First-principles data

compound & symmetry & system & functional & remark & result & experimental value \\
\hline
CoSi2 & I4/mmm & under -1.2% of biaxial strain in the (001) plane & DFT-PBE & - & a 3.743 Å; unit-cell parameter c 5.442 Å & - \\
Hf2V2CN3 & C2/m & (010) surface, 7.7 Å film & DFT-PBEsol & - & work function 3.72 eV & - \\
GeSiO4 & Cmmm & (100) surface, 9.2 Å film & HSE06@PBE & - & IP 9.21 eV & - \\
orthorhombic BaSi & Cmcm & (001) surface plane, 16.4-Å-thick slab & DFT (LDA) & - & DOS at EF 0.448 states/eV per atom & - \\
monoclinic AsCl2PSn2 & Pm & - & PBEsol+D3(BJ) & - & calculated minimum direct band gap 1.494 eV & - \\
monoclinic GeLi4O6Si & Cm & - & DFT-PBEsol & - & mean Ge–neighbor distance (4 nearest neighbors) 1.772 Å; mean Si–neighbor distance (4 nearest neighbors) 1.653 Å & - \\
thortveitite-type Ge2In2O7 & C2/m & (110) surface plane, 5.3-Å-thick slab & HSE06@PBE & - & CBM depth below vacuum 5.59 eV & - \\
orthorhombic MoSi6W2 & C222 & vanadium substituting for Mo, 1 of 4 replaced & DFT-r2SCAN & - & energy of substitution -0.29 eV & - \\
rhombohedral BiSbTe3 & R3m & 2D slab, 2 layers thick & rev-vdW-DF2 & doubtful & CBM depth below vacuum 4.62 eV & - \\
tetragonal HfO4Si & I41/amd & neutral O vacancy (V(O)), relative to the pure elements, supercell of 36 atoms & DFT-PBE & - & defect formation enthalpy ΔHf 5.62 eV & - \\
Sb4Se5S & Pmn21 & - & r²SCAN+D3(BJ) & - & effective mass of electrons 0.40 m₀ & - \\
monoclinic Al3As2Ga2P3 & Cm & (010) surface plane, 7.8-Å-thick slab & HSE06@PBE & - & IP 5.88 eV & - \\
half-Heusler CoSbTi & - & - & DFT-PBEsol & doubtful & direction-averaged hole mass mh (harmonic mean) 0.759 m₀ & hole mass 1.9 m_e (half-Heusler C1b, single crystal, heavy holes, ARPES) \\
rhombohedral Ge3N8Si3 & R3 & Al substituting for Si (Al(Si)), 1 of 6 replaced & MACE-MPA-0 (machine-learned potential) & - & energy of substitution 0.24 eV & - \\
rhombohedral Al5Ga3P4Sb4 & R3m & neutral Ga vacancy (V(Ga)) (site 2 of 3), 48 atoms/cell & DFT (LDA) & doubtful & net μ_spin per cell 0.443 μ_B; largest on-site spin moment 0.112 μ_B & - \\
monoclinic GePt8Si7 & Pm & - & LDA (VWN) & - & mean density of states in a window of roughly ±0.4 eV centred on EF 0.256 states/eV per atom & - \\